Simulation summary

1. MgMn2Ni3Si3 (Pnma): r²SCAN formation enthalpy -0.46 eV/atom
2. germanium disulfide (Pmc21): GGA-PBE formation enthalpy -0.29 eV/atom [observed: GeS2 (P21/c): formation enthalpy -125 kJ/mol (at 298 K, by fluorine bomb calorimetry)]
3. BiInSe3 (R3m): vdW-DF3-opt2 formation enthalpy -0.43 eV/atom
4. Fe2CoIr (P4/mmm): r2SCAN+rVV10 formation enthalpy -0.18 eV/atom
5. Ag2GeS3 (Cmc21): HSEsol formation enthalpy -0.31 eV/atom [observed: formation enthalpy -198 kJ/mol (298 K, EMF)]
6. ZrCuB (Pmmm): r²SCAN formation enthalpy -0.58 eV/atom
7. Ag3VO4 (R-3): r²SCAN formation enthalpy -1.20 eV/atom
8. LuOs2Be4 (P42/mnm): r²SCAN formation enthalpy -0.02 eV/atom
9. YZr (Pm-3m): GGA-PBE formation enthalpy 0.29 eV/atom
10. TiPtSi (Pnma), ISPIN = 1: r²SCAN formation enthalpy -1.07 eV/atom
11. RbLiAu4 (Cmmm): r²SCAN formation enthalpy -0.33 eV/atom
12. V3Hg (Pm-3n), ISPIN = 1: r²SCAN formation enthalpy 0.22 eV/atom
13. PtCu3Zn4 (I4/mmm): r²SCAN formation enthalpy -0.25 eV/atom
14. Lu2Hf4O11 (C2/m): r²SCAN formation enthalpy -3.79 eV/atom
15. chromium arsenate (P-421m): r2SCAN+U formation enthalpy -1.81 eV/atom [observed: CrAsO4 (phase not stated): formation enthalpy -1062.1 kJ/mol, or -1.8347 eV/atom (298.15 K)]
16. KBi2FeO6 (R3): r²SCAN formation enthalpy -1.34 eV/atom
17. lithium metavanadate (C2/c): r2SCAN+rVV10 formation enthalpy -2.49 eV/atom
18. YCrI (P-3m1): r2SCAN+rVV10 formation enthalpy -0.66 eV/atom
19. Pb3Se2Br2 (C2/m): HSEsol formation enthalpy -0.74 eV/atom
20. NiZn2Ga2 (Fmmm): r²SCAN formation enthalpy -0.08 eV/atom
21. Na2LiPb (P63/mmc): r²SCAN formation enthalpy -0.22 eV/atom
22. ScZrTaB6 (P6mm): r²SCAN formation enthalpy -0.96 eV/atom
23. AuBrF (C2/m): r²SCAN formation enthalpy -0.62 eV/atom
24. PH5Cl4 (Cm): r2SCAN+D4 formation enthalpy -0.52 eV/atom